When the zirconium aluminum boride Zr₅Al₃B (P6₃/mcm) is calculated with DFT-r2SCAN, the ΔEf is -0.5 eV/atom.
We ran DFT-r2SCAN on La3Te4 (C2/m) and found that its ΔEf is -1.8 eV/atom.
When ordered Cs₀.₅Na₀.₅Co₂As₂ (P4/mmm) is calculated with DFT-PBEsol, the ΔEf is -0.4 eV/atom.
We ran DFT-r2SCAN on ordered Li₂PtSn₀.₅Si₀.₅ (P4̄m2) and found that its ΔEf is -0.7 eV/atom.
We ran DFT-r2SCAN on AuBaBO₃ (C2/c) and found that its ΔEf is -2.2 eV/atom.
When intermetallic NbIrGa (F4̄3m) is calculated with DFT-PBE, the ΔEf is -0.4 eV/atom.
When RbBF4 (F-43m) is calculated with DFT-r2SCAN, the ΔEf is -3.2 eV/atom. In experiments on RbBF4 (Pnma), the formation enthalpy is -1880 kJ/mol (298.15 K, National Bureau of Standards critical evaluation of thermochemical measurements).
We ran DFT-r2SCAN on AgFeS₂O₈ (C2/m) and found that its ΔEf is -1.4 eV/atom.
When intermetallic Ca₃Hg (Pnma) is calculated with DFT-PBE, the ΔEf is -0.3 eV/atom. Measurements on it find a formation enthalpy of -118 kJ/mol (298 K, Knudsen effusion mass spectrometry).
We ran r2SCAN+D4 on the mercury gold oxide HgAu₂O₂ (P4₁2₁2) and found that its ΔEf is -0.2 eV/atom.
When FeLa₃SrLiO₈ (Amm2) is calculated with r2SCAN+U, the ΔEf is -3.1 eV/atom.
When the rubidium chromium fluoride RbCr₂F₆ (Fd3̄m) is calculated with DFT-PBE, the ΔEf is -2.6 eV/atom.
When V₃B₄C (R3̄m) is calculated with DFT-PBE, the ΔEf is -0.6 eV/atom.
When FeF2 (P31m) is calculated with DFT-PBE, the ΔEf is -1.8 eV/atom. When FeF2 (P42/mnm) is measured, the formation enthalpy is -711.3 kJ/mol (298 K).
When TlBiSe2 (R-3m) is calculated with DFT-HSE06, the ΔEf is -0.5 eV/atom.
When CuBrCl8 (P1) is calculated with DFT-PBE, the ΔEf is -0.1 eV/atom.
We ran DFT-PBE on LiLaTe2 (Pnma) and found that its ΔEf is -1.4 eV/atom.
We ran DFT-PBE on the samarium scandium germanide SmScGe (I4/mmm) and found that its ΔEf is -0.7 eV/atom.
We ran DFT-PBE on HfCl (R-3m) and found that its ΔEf is -1.3 eV/atom.
We ran r2SCAN+rVV10 on 1T-SiTe₂ and found that its ΔEf is 0.0 eV/atom.
We ran DFT-r2SCAN on MoP4 (C2/c) and found that its ΔEf is -0.4 eV/atom.
When CaSn3 (Pm-3m) is calculated with DFT-r2SCAN, the ΔEf is -0.4 eV/atom. In experiments on CaSn3 (Pm-3m), the formation enthalpy is -180 kJ/mol.
When KZnAs (P213) is calculated with r2SCAN+rVV10, the ΔEf is -0.5 eV/atom.
When the gadolinium rhodium aluminum silicide Gd₂RhAl₆Si₄ (R3̄m) is calculated with DFT-r2SCAN, the ΔEf is -0.5 eV/atom.
When intermetallic PtAu₇In₂ (Cmmm) is calculated with DFT-r2SCAN, the ΔEf is -0.1 eV/atom.
When CoCrVO5 (C2/c) is calculated with DFT-r2SCAN, the ΔEf is -2.1 eV/atom.
When Cr(OH)₂F·H₂O (P2₁) is calculated with r2SCAN+U+rVV10, the ΔEf is -1.6 eV/atom.
We ran r2SCAN+rVV10 on the cesium indium bismuth antimonide CsInBiSb (Cmmm) and found that its ΔEf is -0.4 eV/atom.
We ran r2SCAN+rVV10 on Bi₆Ca₃Te₂Cl₈ (P3̄m1) (non-spin-polarized) and found that its ΔEf is -1.5 eV/atom.
When Cs10Pd3Pt2 (Immm) is calculated with DFT-PBE, the ΔEf is 0.0 eV/atom.
When the palladium platinum iodide PdPtI₄ (R3̄) is calculated with HSE06+D3, the ΔEf is -0.2 eV/atom.
When intermetallic TbAl₂ (P6/mmm) is calculated with DFT-r2SCAN, the ΔEf is -0.6 eV/atom.